Simulation summary

ThOs2 in Fd-3m, neutral Th vacancy, 24-atom cell, Os-rich by vdW-DF-cx (remark: doubtful: it includes the strain energy of another functional's geometry) => formation energy 3.09 eV
Pt6Ni2Al in C2/m by DFT-PBEsol => density of states within about 0.2 eV of the Fermi level 1.190 states/eV per atom, spin polarisation near the Fermi level -20.26 %, shear modulus (Hill average) 88.70 GPa, Young's modulus (Hill average) 238.3 GPa, largest spin moment on one atom 0.314 μB, Poisson's ratio (Hill average) 0.343
HfZr5S2Se10 in P1 by rev-vdW-DF2 => volume 24.7 Å³/atom
MgMnBi2S4Cl2 in C2/m, (010) slab, thickness t = 5.7 Å by hybrid DFT (HSE06) (remark: not the ground state) => calculated band gap 1.66 eV
SnGe3 in Imm2, (010) slab, H-passivated thin film, t = 13.7 Å by hybrid DFT (HSE06) (remark: doubtful) => calculated smallest direct gap 0.214 eV
Mg2CdZn5O8 in P3m1, neutral Zn vacancy (site 1 of 5), 64-atom cell, from the pure elements by r²SCAN+D4 => formation energy 6.41 eV
MnNiF6 in R-3, neutral V_Ni, supercell size: 32 atoms by DFT-PBEsol (remark: doubtful: the moment doesn't fit the electron count, so bands are partly filled on this k-mesh) => net spin moment of the cell 17.12 μB, largest spin moment on one atom 2.575 μB
TiMnIrGe in F-43m, neutral Ge_Ir, 32-atom supercell, referenced to the pure elements by r²SCAN+rVV10 => formation energy 3.76 eV
BaMg2AuZn in I4mm by MS1 => density of states within about 0.2 eV of the Fermi level 0.677 states/eV per atom
Ru2Rh in P-3m1, (10-11) slab, thickness t = 9.2 Å by DFT-PBEsol => density of states within about 0.2 eV of the Fermi level 1.392 states/eV per atom
WMoS4 in Cm, two-dimensional crystal, thickness 1 layer by GW (G0W0 from r²SCAN) => calculated band gap 2.71 eV [experiment: WMoS4 (alloy, P63/mmc): optical gap 1.87 eV (1 layer, reflectance contrast at room temperature)]
TiIr4Zn2Ga in P4/mmm, Zr_Ti, 1/4 substitution by vdW-DF2 => substitution energy -0.04 eV